DFT results

DFT-r2SCAN run on CoNi2Cu2Al5 (space group P4mm) finished: bulk modulus = 158 GPa
DFT-PBEsol run on tetragonal HfNiO₆Sr₂ (space group P4/mmm), biaxial ε∥ = -1.5%, (110) plane (remark: doubtful: the average over energy may be far from the value at the Fermi level itself, and can even change the other way) finished: density of states within about 0.2 eV of the Fermi level = 0.818 states/eV per atom
DFT-PBEsol run on Hf (space group Pm-3n) finished: volume = 21 Å³ per atom [measured: Hf (P63/mmc): volume = 22.35 Å³/atom (diffraction)]
r2SCAN+rVV10 run on tetragonal AsNb₉O₂₅ (space group P4/n), uniaxial strain ε = -3% along [110] finished: hole mass (harmonic mean over directions) = 3.050 m_e, energy relative to the unstrained cell = 8.424 meV/atom, uniaxial stress, positive in tension = -6.606 GPa